We ran r2SCAN meta-GGA on a neutral Al-on-Ru antisite in RuCuAl3 (I4mm) (25-atom cell, from the pure elements) and found that its formation energy is 2.68 eV.
Measurements on WSe2 (P-6m2) find an optical gap of 1.67 eV (film, 1 layer, photoluminescence). When Ta_{W} (site 1 of 3) in WSe2 (P-6m2) (1-in-12 replacement) is calculated with rVV10, the calculated widest gap near the Fermi level is 0.726 eV and the calculated gap between filled and empty levels is 0.000 eV.
We ran r2SCAN meta-GGA on BaCaCoN2 (C2/m) (remark: doubtful) and found that its formation energy is -0.67 eV/atom.
We ran r2SCAN meta-GGA on AuCoS2 (R-3m) and found that its electron effective mass is 0.50 m_e.
We ran r2SCAN meta-GGA on Hg2Cs2Br2ICl3 (Pm) (remark: doubtful) and found that its hole mass (harmonic mean over directions) is 1.711 m_e.
When a neutral Au vacancy (4-fold site) in Ba2PdAu3Zn4 (P-4m2) (30-atom cell) is calculated with BEEF-vdW, the density of states within about 0.4 eV of the Fermi level is 0.467 states/eV per atom.
We ran r2SCAN meta-GGA on the (110) surface of VCr2Mn (F-43m) (8.0 Å film) (remark: doubtful: the run may have ended in a false, metastable or unconverged electronic or spin state) and found that its surface energy is 3.17 J/m2.
We ran r2SCAN meta-GGA on the (010) surface of CdCu2SiSe3Te (Cm) (8.2 Å slab) and found that its ionization potential is 5.57 eV.
When the (010) surface of Rh3Mn2Ge (Cmmm) (12.8 Å slab) is calculated with r2SCAN meta-GGA, the density of states within about 0.2 eV of the Fermi level is 0.437 states/eV per atom, the spin polarisation near the Fermi level is 34.11 % and the largest spin moment on one atom is 4.237 μB.
We ran vdW-DF2 on Ga_{Sn}^{×} in SnAlGa5 (P4/mmm) (28-atom host supercell) and found that its density of states within about 0.4 eV of the Fermi level is 0.419 states/eV per atom.
We ran DFT (PBEsol) on Sr substituting for La in monoclinic LaTaO4 (P21/c) (1 in 4) and found that its calculated widest gap near the Fermi level is 3.501 eV and its calculated gap between filled and empty levels is 0.000 eV.
When the (001) surface of SrGeN2 (P21/c) (7.9 Å slab) is calculated with HSE06 hybrid DFT, the surface energy is 1.24 J/m2.
We ran r2SCAN+D3(BJ) on Vac_{O}^{×} (site 2 of 2) in Al2BiTiO6 (R3) (40-atom host supercell) (remark: doubtful: the cells may differ in a second way, such as a distortion that only some of them made, so their differences needn't come from the stated change) and found that its density of states within about 0.4 eV of the Fermi level is 0.058 states/eV per atom.
When Zn2AgY3Mg3 (P-62m) is calculated with HSE06 hybrid DFT (remark: doubtful: it includes the strain energy of another functional's geometry), the formation energy is -0.32 eV/atom.
We ran PET-OMat-S (machine-learned potential) on Vac_{Cu}^{×} in CuTa3 (Pm-3n) (32-atom supercell, Ta-rich conditions) and found that its formation energy is 3.14 eV.
We ran v2-sregTM on SnGe2N4 (Fd-3m) and found that its calculated band gap is 1.73 eV.
When In_{Zr} in Zr2Si (I4/mcm) (1-in-16 replacement) is calculated with r2SCAN meta-GGA, the density of states within about 0.4 eV of the Fermi level is 0.566 states/eV per atom.
We ran r2SCAN meta-GGA on IrB2 (Pmmn) and found that its density of states within about 0.2 eV of the Fermi level is 0.260 states/eV per atom.
We ran HSE06 hybrid DFT on O_{i}^{×} in ZrCuScSe4 (Imma) (28-atom host supercell) and found that its calculated widest gap near the Fermi level is 0.765 eV and its calculated gap between filled and empty levels is 0.765 eV.
We ran DFT-LDA on the (10-10) surface of HfGa2CdO6 (P-3m1) (11.9 Å slab) and found that its ionization potential is 5.94 eV.
When Al_{Ge}^{×} in Al3ZnCa3Ge2 (P-62m) (27-atom host supercell) is calculated with WC, the density of states within about 0.4 eV of the Fermi level is 0.319 states/eV per atom.
We ran r2SCAN+D3(BJ) on Pd_{Ca} in SnCaO3 (R-3) (1-in-6 replacement) and found that its net spin moment of the cell is 2 μB and its largest spin moment on one atom is 1.356 μB.
When NbTe3 (Cmcm) is calculated with rev-vdW-DF2, the volume is 26.4 Å³/atom.
When CeNiSb2 (P4/nmm) is calculated with SevenNet-0 (machine-learned potential), the formation energy is -0.75 eV/atom.